DFT results

Cd (Fm-3m) by vdW-DF-cx (remark: doubtful) => mean Fermi velocity 14.80 10⁵ m/s, energy relative to the hcp structure 4.55 meV/atom
MoTaNbC3 (P3m1) by TPSS => density of states within about 0.2 eV of the Fermi level 0.469 states/eV per atom
Mo2Al (Fm-3m) by DFT (LDA) => energy of formation 0.91 eV/atom
anhydrite (CaSO4) (Cmcm), -0.5% biaxial strain in the (100) plane by DFT-PBEsol => longest distance from Ca to its first shell of neighbours 2.521 Å, strain normal to the (100) plane 0.190 %
GaBNP (Pm) by DFT-PBE => volume 12.2 Å³/atom
In<sub>2</sub>ScAlO<sub>6</sub> (Cm), -2% uniaxial strain parallel to [100] by PET-OMat-S+D3(BJ) (machine-learned potential) => volume 11.9 Å³/atom
MgCdPb<sub>2</sub>O<sub>4</sub> (Pm) by MACE-MPA-0 (machine-learned potential) => lowest optical phonon at the zone centre (negative if imaginary) 44.70 cm⁻¹
rock-salt NaI by DFT (LDA) => volume 30.6 Å³/atom; vs observed: volume 33.90 Å³/atom (diffraction)
Hf<sub>4</sub>MoTa<sub>5</sub>Si<sub>6</sub> (P3) by PET-OMAD-S (machine-learned potential) => elastic constant C44 58.76 GPa
hexagonal Na<sub>3</sub>Sb (P6<sub>3</sub>/mmc), -0.75% biaxial strain parallel to (0001) by PBE+D3(BJ) => volume 27.5 Å³/atom; vs observed: unstrained Na3Sb (P63/mmc): volume 29.48 Å³/atom (diffraction)
Pb5SSeTe3 (I4mm) by DFT (LDA) => volume 29.7 Å³/atom
HfZr<sub>2</sub>TiO<sub>8</sub> (P-4m2), pressure: 8 GPa by DFT (r2SCAN) => computed band gap 2.75 eV